compound  space group  system  measured  theory  remark  result
MnFe2Si  Fm-3m  +0.8% biaxial strain in the (110) plane  -  WC  -  DOS within ~0.2 eV of E_F 0.996 states/eV per atom; average v_F 1.321 10⁵ m/s; spin polarisation in the vicinity of the Fermi level 97.90 %; maximum local spin moment 2.340 μ_B
AlN4RuW2  P3m1, no. 156  -  -  DFT-HSE06  -  DOS within ~0.2 eV of E_F 0.384 states/eV per atom
CoPdGe4  R-3m  -2% biaxial strain in the (0001) plane  -  vdW-DF-cx  -  DOS within ~0.2 eV of E_F 0.371 states/eV per atom
SnTi2Zn2  Cmmm, no. 65  on the lattice of Sc2Zn2Sn  -  DFT-PBEsol  -  DOS within ~0.2 eV of E_F 0.801 states/eV per atom; orientationally averaged unscreened plasma frequency 2.610 eV; orientation-averaged ρλ product 18.16 10⁻¹⁶ Ω m²
CdP2 (cadmium diphosphide)  P-3m1, no. 164  -  -  rVV10  -  DOS within ~0.2 eV of E_F 0.156 states/eV per atom; average v_F 6.271 10⁵ m/s
Hf2ZrN  Cmmm  +2.4% uniaxial strain along [010]  -  rMS-RPBEl  -  DOS within ~0.2 eV of E_F 0.449 states/eV per atom; average v_F 3.893 10⁵ m/s; E(ε) − E(0) 6.113 meV/atom; uniaxial stress (+ tensile, − compressive) 4.632 GPa
Ta4Al3  P6/mmm  -  -  DFT-r2SCAN  -  DOS within ~0.2 eV of E_F 0.727 states/eV per atom
AsCuGeTe  R3m, no. 160  -  -  DFT-PBEsol  -  DOS within ~0.2 eV of E_F 0.287 states/eV per atom; average v_F 4.595 10⁵ m/s; isotropic shear modulus μ (Hill approximation) 18.76 GPa; VRH-averaged elastic modulus E 51.31 GPa; C11 86.08 GPa; C12 61.39 GPa
F6IrNa  R-3, no. 148  -  -  LDA+U  -  DOS within ~0.2 eV of E_F 0.913 states/eV per atom; spin polarisation in the vicinity of the Fermi level -99.95 %; maximum local spin moment 1.228 μ_B
MgPd2Sn  Fm-3m, no. 225  -  -  PBEsol+D3(BJ)-ATM  -  DOS within ~0.2 eV of E_F 0.342 states/eV per atom; average v_F 9.903 10⁵ m/s
AlCGaLaMn2  P4mm, no. 99  -  -  DFT-HSE06  -  DOS within ~0.2 eV of E_F 0.352 states/eV per atom; spin polarisation in the vicinity of the Fermi level -14.00 %; maximum local spin moment 3.450 μ_B
AgIrTi4  P4/mmm, no. 123  -  -  DFT-HSE06  -  DOS within ~0.2 eV of E_F 0.341 states/eV per atom; isotropic shear modulus μ (Hill approximation) 84.02 GPa; VRH-averaged elastic modulus E 212.3 GPa; C11 304.1 GPa; C12 69.90 GPa; C13 111.1 GPa
Cu2Ta3  I4/mmm, no. 139  -  -  DFT-HSE06  -  DOS within ~0.2 eV of E_F 0.432 states/eV per atom
Gd2InLa  P4/mmm, no. 123  -  -  DFT-r2SCAN  not the ground state  DOS within ~0.2 eV of E_F 0.870 states/eV per atom; average v_F 3.177 10⁵ m/s; spin polarisation in the vicinity of the Fermi level 4.81 %; maximum local spin moment 7.336 μ_B
IrPt2Zn  P4/mmm, no. 123  -  -  optB88-vdW  -  DOS within ~0.2 eV of E_F 0.784 states/eV per atom; average v_F 4.493 10⁵ m/s
AlLuOY2  P4/mmm, no. 123  -  -  DFT-PBEsol  -  DOS within ~0.2 eV of E_F 0.580 states/eV per atom; isotropic shear modulus μ (Hill approximation) 56.75 GPa; VRH-averaged elastic modulus E 141.2 GPa; C11 169.6 GPa; C12 38.51 GPa; C13 57.73 GPa
V3As  Pm-3n  on the lattice of V3P  -  DFT-PBEsol  doubtful: the average over energy may be far from the value at the Fermi level itself, and can even change the other way  DOS within ~0.2 eV of E_F 0.590 states/eV per atom
MgSr5  R32, no. 155  -  -  DFT-r2SCAN  doubtful: the average over energy may be far from the value at the Fermi level itself, and can even change the other way  DOS within ~0.2 eV of E_F 1.140 states/eV per atom
Co2FeAl  Fm-3m  -1% biaxial strain in the (001) plane  CoFe0.5Al0.5 (Pm-3m): ordered moment = 2.68 μB (film, 10 nm, for Fe, 300 K, XMCD sum rules)  DFT-HSE06  -  DOS within ~0.2 eV of E_F 0.286 states/eV per atom; spin polarisation in the vicinity of the Fermi level -1.28 %; maximum local spin moment 3.165 μ_B; E(ε) − E(0) 1.359 meV/atom; half-trace of the in-plane stress tensor (compression negative) -2.629 GPa
AuBaSrZn  R3m, no. 160  -  -  DFT (LDA)  -  DOS within ~0.2 eV of E_F 0.728 states/eV per atom; average v_F 4.277 10⁵ m/s
NiScZn4  P-6m2, no. 187  -  -  AM05  -  DOS within ~0.2 eV of E_F 0.513 states/eV per atom
rock-salt zirconium nitride  -  -  ZrN (Fm-3m): plasma energy = 7.35 eV (film, 295 K, Drude-Lorentz fit to published optical spectra)  r2SCAN+D3(BJ)  -  DOS within ~0.2 eV of E_F 0.319 states/eV per atom; average v_F 10.57 10⁵ m/s; orientationally averaged unscreened plasma frequency 8.944 eV; orientation-averaged ρλ product 6.701 10⁻¹⁶ Ω m²
CuRu3  Pmmm, no. 47  -  -  r2SCAN+SOC  -  DOS within ~0.2 eV of E_F 1.037 states/eV per atom; average v_F 3.678 10⁵ m/s
NiSn2YZn  I-4m2, no. 119  -  -  WC  -  DOS within ~0.2 eV of E_F 0.247 states/eV per atom